Simulation summary

| Formula | Symmetry | Functional | Largest share of its atoms other than O and H that dissolve or leave as gas at pH 7 from −0.7 to 0.7 V [%] | Volume of the solids with oxygen that it turns into where it is least stable at pH 7 from −0.7 to 0.7 V, over its own | Largest driving force to decompose in water at pH 7 from −0.7 to 0.7 V [eV per atom] |
|---|---|---|---|---|---|
| tetragonal Tl2Hg6Te7 | P4_2nm | a Pourbaix diagram (r2SCAN, with tabulated energies of ions and oxides) | 60 | 0.0 | 0.38 |
| monoclinic La4O5Se2 | C2/m | a Pourbaix diagram (r2SCAN+rVV10, with tabulated energies of ions and oxides) | 100 | 0.0 | 0.63 |
| orthorhombic RaHgSe2 | Amm2 | a Pourbaix diagram (r2SCAN+rVV10, with tabulated energies of ions and oxides) | 75 | 0.0 | 0.60 |
| TlAgHgTe2 | Pnma | a Pourbaix diagram (r2SCAN+rVV10, with tabulated energies of ions and oxides) | 60 | 0.0 | 0.35 |
| monoclinic Bi2Si2O5 | C2 | a Pourbaix diagram (r2SCAN+rVV10, with tabulated energies of ions and oxides) | 50 | 0.0 | 0.63 |
| monoclinic Tl2Cd3Se4 | C2/c | a Pourbaix diagram (r2SCAN+rVV10, with tabulated energies of ions and oxides) | 100 | 0.0 | 0.45 |
| CuInTe2 | I-42d | a Pourbaix diagram (r2SCAN, with tabulated energies of ions and oxides) | 50 | 0.6 | 0.87 |
| monoclinic OsSbSe | P2_1/c | a Pourbaix diagram (r2SCAN+rVV10, with tabulated energies of ions and oxides) | 67 | 0.5 | 0.68 |
| rhombohedral KPd2Te3 | R-3m | a Pourbaix diagram (r2SCAN, with tabulated energies of ions and oxides) | 60 | 0.0 | 0.46 |
| orthorhombic CsHgSbSe3 | Cmcm | a Pourbaix diagram (r2SCAN, with tabulated energies of ions and oxides) | 83 | 0.0 | 0.77 |
| tetragonal LaCuOSe | P4/nmm | a Pourbaix diagram (r2SCAN+rVV10, with tabulated energies of ions and oxides) | 67 | 0.3 | 0.36 |
| ZnTe | F-43m | a Pourbaix diagram (r2SCAN, with tabulated energies of ions and oxides) | 100 | 0.0 | 0.98 |
| tetragonal Tl2CdSnSe4 | P4/nbm | a Pourbaix diagram (r2SCAN+rVV10, with tabulated energies of ions and oxides) | 88 | 0.2 | 0.62 |
| tetragonal LaBiOSe2 | P4/nmm | a Pourbaix diagram (r2SCAN, with tabulated energies of ions and oxides) | 75 | 0.0 | 0.53 |
| tetragonal TlInSe2 | I4/mcm | a Pourbaix diagram (r2SCAN, with tabulated energies of ions and oxides) | 75 | 0.6 | 0.60 |
| tolovkite (IrSbS) | P2_13 | a Pourbaix diagram (r2SCAN+rVV10, with tabulated energies of ions and oxides) | 67 | 0.0 | 1.18 |
| rhombohedral TlBiSe2 | R-3m | a Pourbaix diagram (r2SCAN, with tabulated energies of ions and oxides) | 75 | 0.0 | 0.54 |
| monoclinic Ba2Bi2O2S3 | C2/m | a Pourbaix diagram (r2SCAN+rVV10, with tabulated energies of ions and oxides) | 71 | 0.5 | 1.45 |
| Bi4Se3S3 | Pmn21 | a Pourbaix diagram (r2SCAN+rVV10, with tabulated energies of ions and oxides) | 60 | 0.9 | 1.32 |